First-principles data

Compound & Symmetry & Method & Remark & Result & observed \\
\hline
CeFe₂P₂ & I4/mmm & r2SCAN+rVV10 & the magnetic order is undecided & largest atomic moment 0.68 μB; magnetisation 0.04 T; size of the spin polarisation at Fermi level 21 %; lead of parallel spins over the best other order 0.0 meV per magnetic atom & - \\
YNi2Ga2 & I4/mmm & r²SCAN & - & largest atomic moment 0.35 μB; magnetisation 0.00 T; size of the spin polarisation at Fermi level 0.0 %; lead of parallel spins over the best other order -3 meV per magnetic atom & - \\
monoclinic Br$_{5}$Fe$_{3}$O$_{2}$ & C2/m & r2SCAN+U+rVV10 & - & largest atomic moment 3.50 μB; magnetisation 0.00 T; lead of parallel spins over the best other order -268.7 meV per magnetic atom & - \\
CsMn2Te2 & Fmmm & r²SCAN & - & largest atomic moment 3.95 μB; magnetisation 0.00 T; size of the spin polarisation at Fermi level 0.0 % & - \\
tetragonal Ba$_{2}$EuO$_{6}$Sb & I4/m & r2SCAN+rVV10 & - & largest atomic moment 5.90 μB; magnetisation 0.46 T; lead of parallel spins over the best other order 2 meV per magnetic atom & - \\
GdFeC2 & Amm2 & r2SCAN+rVV10 & - & largest atomic moment 6.96 μB; magnetisation 0.00 T; size of the spin polarisation at Fermi level 0.0 %; lead of parallel spins over the best other order -31 meV per magnetic atom & - \\
Mn & Cmcm & r²SCAN & - & largest atomic moment 3.78 μB; magnetisation 0.00 T; size of the spin polarisation at Fermi level 0.0 %; lead of parallel spins over the best other order -213.3 meV per magnetic atom & Mn (γ): ordered moment = 2.4 μB (for Mn, antiferromagnetic) \\
rhombohedral gadolinium uranium oxide Gd$_{2}$UO$_{5}$ & R$\bar{3}$m & r²SCAN & - & largest atomic moment 6.84 μB; magnetisation 1.25 T; lead of parallel spins over the best other order -6 meV per magnetic atom & - \\
rhombohedral Mn$_{5}$S$_{3}$Se$_{2}$ & R$\bar{3}$m & r2SCAN+rVV10 & - & largest atomic moment 4.31 μB; magnetisation 0.00 T; lead of parallel spins over the best other order -149 meV per magnetic atom & - \\
rhombohedral manganese uranium oxide MnUO$_{4}$ & R$\bar{3}$m & r2SCAN+rVV10 & - & largest atomic moment 4.16 μB; magnetisation 0.00 T; lead of parallel spins over the best other order -8 meV per magnetic atom & - \\
Li2MnO2 & I212121 & HSE & - & largest atomic moment 3.92 μB; magnetisation 0.00 T; lead of parallel spins over the best other order -192 meV per magnetic atom & - \\
Fe3SbAs2O12 & I41md & r2SCAN+U & - & largest atomic moment 3.99 μB; magnetisation 0.00 T; lead of parallel spins over the best other order -98 meV per magnetic atom & - \\
hexagonal intermetallic Sc$_{2}$AgAl$_{3}$ & P6$_{3}$/mmc & r²SCAN & - & largest atomic moment 0.11 μB; magnetisation 0.04 T; size of the spin polarisation at Fermi level 15 %; lead of parallel spins over the best other order 0.6 meV per magnetic atom & - \\
C15 NpOs$_{2}$ & - & r²SCAN & - & largest atomic moment 3.43 μB; magnetisation 0.67 T; size of the spin polarisation at Fermi level 41 %; lead of parallel spins over the best other order 85 meV per magnetic atom & ordered moment = 0.4 μB (polycrystal, for Np, Mössbauer hyperfine field), saturation moment per atom = 0.13 μB (0 K) \\
monoclinic vanadium chloride VCl$_{3}$ & C2/c & r2SCAN+U & - & largest atomic moment 1.69 μB; magnetisation 0.00 T; lead of parallel spins over the best other order -57 meV per magnetic atom & - \\
GdAgGe & P63mc & r²SCAN & - & largest atomic moment 7.10 μB; magnetisation 0.00 T; size of the spin polarisation at Fermi level 0.0 %; lead of parallel spins over the best other order -8 meV per magnetic atom & - \\
monoclinic manganese iron oxide Mn$_{2}$Fe$_{6}$O$_{11}$ & C2/m & r²SCAN & - & largest atomic moment 3.69 μB; magnetisation 0.02 T; size of the spin polarisation at Fermi level 4 %; lead of parallel spins over the best other order -219 meV per magnetic atom & - \\
tetragonal potassium manganese zinc arsenide KMn$_{2}$Zn$_{2}$As$_{3}$ & P4mm & r²SCAN & - & largest atomic moment 3.95 μB; magnetisation 0.00 T; lead of parallel spins over the best other order -411 meV per magnetic atom & - \\
monoclinic magnesium iron oxide Mg$_{2}$Fe$_{2}$O$_{5}$ & P2$_{1}$/c & r2SCAN+U & - & largest atomic moment 3.90 μB; magnetisation 0.00 T; lead of parallel spins over the best other order -120 meV per magnetic atom & - \\
GdCl3 & R-3c & r²SCAN & - & largest atomic moment 6.95 μB; magnetisation 0.00 T; lead of parallel spins over the best other order 0.0 meV per magnetic atom & GdCl3 (Y(OH)3 type, P63/m): saturation magnetisation = 0.844 T \\
tetragonal europium rhenium boride EuRe$_{4}$B$_{4}$ & P4$_{2}$/n & GGA-PBE & - & largest atomic moment 6.52 μB; magnetisation 0.00 T; size of the spin polarisation at Fermi level 0.0 %; lead of parallel spins over the best other order -1 meV per magnetic atom & - \\
monoclinic sodium nickel ruthenium oxide NaNiRuO$_{4}$ & P2/c & r2SCAN+U & - & largest atomic moment 1.60 μB; magnetisation 0.00 T; lead of parallel spins over the best other order -87 meV per magnetic atom & - \\
cubic intermetallic ScFeCo$_{4}$ & F$\bar{4}$3m & r²SCAN & - & largest atomic moment 3.18 μB; magnetisation 1.37 T; size of the spin polarisation at Fermi level 75 %; lead of parallel spins over the best other order 140.1 meV per magnetic atom & - \\
orthorhombic cobalt silicide CoSi & Pnma & r²SCAN & - & largest atomic moment 0.71 μB; magnetisation 0.00 T; lead of parallel spins over the best other order -31.4 meV per magnetic atom & - \\
monoclinic BrCoI$_{5}$Zr & C2/m & r2SCAN+U & - & largest atomic moment 2.58 μB; magnetisation 0.00 T; lead of parallel spins over the best other order -5 meV per magnetic atom & - \\
triclinic rubidium lutetium manganese oxide Rb$_{2}$LuMnO$_{4}$ & P$\bar{1}$ & r2SCAN+U+rVV10 & - & largest atomic moment 3.40 μB; magnetisation 0.00 T; lead of parallel spins over the best other order -9 meV per magnetic atom & - \\
tetragonal cesium technetium arsenide CsTc$_{2}$As$_{2}$ & I4/mmm & r²SCAN & the magnetic order is undecided & largest atomic moment 0.53 μB; magnetisation 0.11 T; size of the spin polarisation at Fermi level 3 %; lead of parallel spins over the best other order 0.0 meV per magnetic atom & - \\
La2CuFeO6 & P21/c & r2SCAN+U & - & largest atomic moment 3.76 μB; magnetisation 0.30 T; lead of parallel spins over the best other order 120 meV per magnetic atom & - \\
rhombohedral barium manganese iron oxide Ba$_{2}$MnFeO$_{6}$ & R$\bar{3}$m & PBE+U & - & largest atomic moment 3.83 μB; magnetisation 0.35 T; lead of parallel spins over the best other order -14 meV per magnetic atom & - \\
low-temperature phase BiMn & - & r²SCAN & - & largest atomic moment 4.13 μB; magnetisation 0.95 T; size of the spin polarisation at Fermi level 24 %; lead of parallel spins over the best other order 97.9 meV per magnetic atom & ordered moment = 3.95 μB (NiAs type, for Mn, neutron diffraction), saturation magnetisation = 0.77 T (NiAs type, 300 K) \\
cubic intermetallic YZrFe$_{4}$ & F$\bar{4}$3m & r²SCAN & - & largest atomic moment 2.56 μB; magnetisation 0.86 T; size of the spin polarisation at Fermi level 16 % & - \\
rhombohedral magnesium manganese molybdenum oxide MgMn$_{2}$MoO$_{6}$ & R3 & r²SCAN & - & largest atomic moment 3.99 μB; lead of parallel spins over the best other order -46.6 meV per magnetic atom & - \\